Tl2Cu2SnTe4 (space group Ibam), (100) surface / r2SCAN / surface energy σ 0.2 J/m2
tetragonal rutile SnO2 / HSE06 / Δn at 193 nm (HSE06 bands) 0.180 / HSE06 refractive index at 193 nm 2.13
Ti6Sr2O13 (space group C2/m, #12), gap: own, wavelength: 248, period: 100, width: 30, height: 150 / r2SCAN, with independent particles / film refractive index at 248 nm 2.74 / optical constant k of the film at 248 nm 1.06
Nb3TiC4 (space group Cmmm, #65) / linear response in PBEsol / electron-phonon coupling parameter λ_el-ph 0.64
MnBO3 (space group C2/c, #15), temperature: 300 / HSE06 / proportion of heat-carrying phonon scattering due to 4-phonon interactions at 300 K (Peierls-Boltzmann equation, HSE06 hybrid functional) 6.6 % / phonon mean free path at 50% cumulative lattice thermal conductivity at 300 K (BTE, HSE06) 24.2 nm
MgNb2O6 (space group Pbcn) / r2SCAN / r2SCAN-BTE phonon thermal conductivity at 300 K, maximised over all directions 8.18 W/m-K
Ta4Cu2O11 (space group C2/c, #15) / r2SCAN / crystal density 8.18 g cm⁻³ / decomposition energy ΔE_d (compound minus competing phases) 34 meV per atom / cohesive energy 6.77 eV atom⁻¹
HfIr2 (space group I41/amd) / r2SCAN+rVV10 / bulk modulus B_0 272 GPa
AgCdAlTe3 (space group C222), (001) surface / r2SCAN / E_vac − E_VBM 5.2 eV
zinc-blende ZnSe / r2SCAN+rVV10 / κ_lat along the a axis at 300 K from the phonon Boltzmann equation in r2SCAN 20.77 W/m-K / b-axis κ_l at T = 300 K obtained by solving the BTE with the r²SCAN functional 20.77 W/m-K / phonon thermal conductivity along the c axis at 300 K from r2SCAN Boltzmann transport calculations 20.77 W/m-K / phonon mean free path at which the normalized cumulative κ_L reaches 0.5 (BTE with r2SCAN, T = 300 K) 156.8 nm / directionally averaged lattice thermal conductivity κ_l at 300 K for a monoisotopic composition (Peierls–Boltzmann equation, r2SCAN) 21.99 W/m-K / τ_4ph⁻¹/τ_tot⁻¹ for heat-carrying modes (r2SCAN-BTE, T = 300 K) 16.5 % [expt.: thermal conductivity = 18 W/(m K) (300 K, CVD material), thermal conductivity = 18 W/(m K) (cubic, single crystal)]
Hf5NbN6 (space group C2/m) / r2SCAN / bulk modulus B_0 284 GPa
LaMgGeSi (space group I41/amd) / r2SCAN / ratio of the second-largest to the largest principal plasma energy 1 / total solar absorptance of a smooth, flat surface 46 % / T_vis (daylight, 10 nm thick film) 23 % / −Re(ε)/Im(ε) at a wavelength of 633 nm 0.00 / optical reflectance for 633 nm light 50 % / polarization contrast in reflectance at 633 nm 9 points
ScRbO2 (space group P63/mmc, #194) / r2SCANh / V/N 15 Å^3/atom [expt.: volume = 14.63 Å³/atom (diffraction)]
Nb2TiZnO8 (space group P2, #3) / r2SCAN+rVV10 / bulk modulus B_0 179 GPa
Gd2CaTe4 (space group P2/m, #10) / r2SCAN+rVV10 / ΔH_f -1.7 eV atom⁻¹
AlCo6Mn5 (space group Cmmm, #65) / r2SCAN / bulk modulus B_0 204 GPa
BiS2 (space group C2/m, #12) / r2SCAN+rVV10 / crystal density 6.29 g cm⁻³ / decomposition energy ΔE_d (compound minus competing phases) 10 meV per atom / cohesive energy 3.24 eV atom⁻¹
ScGa(BO3)2 (space group R-3) / perturbation theory (r2SCAN) / electronic relative permittivity ε_el provided to AMSET 3.6
CuSb (space group P63/mmc) / r2SCAN+rVV10, Reuss's bound at 300 K / Reuss bulk modulus K_R at 300 K (r2SCAN) 91.0 GPa
CoMnSi4 (space group I4/m, #87), (110) face / r2SCAN / surface energy σ 1.2 J/m2
Ti2O(PO4)2 (space group C2/m) / Boltzmann equation in the hybrid HSE06 / ratio of coherences' conductivity κ_C to total lattice thermal conductivity at 300 K (Boltzmann equation, HSE06) 11.62 % / highest-to-lowest directional ratio of lattice thermal conductivity κ_l at 300 K obtained by solving the BTE with HSE06 2.21 / lowest directional lattice thermal conductivity at 300 K from the Boltzmann transport equation with HSE06 3.65 W/m-K / mean relative phonon linewidth at 300 K (BTE, HSE06) 2.10 % / average lattice thermal conductivity at 300 K (HSE06) 5.38 W/m-K
BaCu2O2 (space group I41/amd) / r2SCAN / r2SCAN-BTE phonon thermal conductivity at 300 K, maximised over all directions 3.17 W/m-K
IOF3 (space group P212121) / r2SCAN+D4 / shear modulus 12 GPa / Young's modulus of elasticity 28 GPa
Nb2AsS10 (space group P21212, #18), orbitals: As Nb S / r2SCAN+D4 / relative S-p weight at the valence band edge of the isolated layer 28 % / relative As-s weight at the conduction band edge of the isolated layer 18 % / As p-orbital character of the CBM in the freestanding monolayer 4 % / relative Nb-s weight at the conduction band edge of the isolated layer 0.00 % / Nb-d weight at the CBM (freestanding layer) 16 % / relative S-s weight at the conduction band edge of the isolated layer 2 %
MgMn2(PO4)2 (space group P21/c) / r2SCAN+U / bulk modulus B_0 89 GPa
Ni2CdTeO6 (space group R3, #146) / r2SCAN+U / Λ_50 (r2SCAN+U phonon BTE, 300 K) 60.8 nm / relative weight of four-phonon processes in the scattering of heat-conducting phonons at 300 K (r2SCAN+U Boltzmann transport) 4.8 %
SrCa3La2Bi2O12 (space group P1), gap: own, wavelength: 589, thickness: 500 / r2SCAN with independent particles and r2SCANh's gap, at long wavelengths / long-wavelength refractive index (IPA) 2.001 / Δn(ω→0) in the IPA 0.032
MoN2 (space group P-6m2, #187) / r2SCAN / r2SCAN-BTE phonon thermal conductivity at 300 K, maximised over all directions 181.15 W/m-K
BaMg2F6 (space group Pnma) / r2SCAN / bulk modulus B_0 67 GPa
CuGd3O6 (space group P-1, #2), temperature: 300 / Boltzmann equation in the hybrid HSE06 (remark: without scattering by spins) / average κ_L at 300 K (HSE06, BTE) 3.59 W/m-K / lowest directional lattice thermal conductivity at 300 K from the Boltzmann transport equation with HSE06 2.99 W/m-K / highest-to-lowest directional ratio of lattice thermal conductivity κ_l at 300 K obtained by solving the BTE with HSE06 1.38
AgCu2PS4 (space group Pmn21) / r2SCAN / κ_lat along the a axis at 300 K from the phonon Boltzmann equation in r2SCAN 1.32 W/m-K / b-axis κ_l at T = 300 K obtained by solving the BTE with the r²SCAN functional 1.17 W/m-K / phonon thermal conductivity along the c axis at 300 K from r2SCAN Boltzmann transport calculations 1.28 W/m-K / phonon mean free path at which the normalized cumulative κ_L reaches 0.5 (BTE with r2SCAN, T = 300 K) 67.9 nm / directionally averaged lattice thermal conductivity κ_l at 300 K for a monoisotopic composition (Peierls–Boltzmann equation, r2SCAN) 1.26 W/m-K / τ_4ph⁻¹/τ_tot⁻¹ for heat-carrying modes (r2SCAN-BTE, T = 300 K) 19.0 %
SrCsP (space group P4/nmm, #129) / r2SCAN / crystal density 3.56 g cm⁻³ / decomposition energy ΔE_d (compound minus competing phases) -63 meV per atom / cohesive energy 2.87 eV atom⁻¹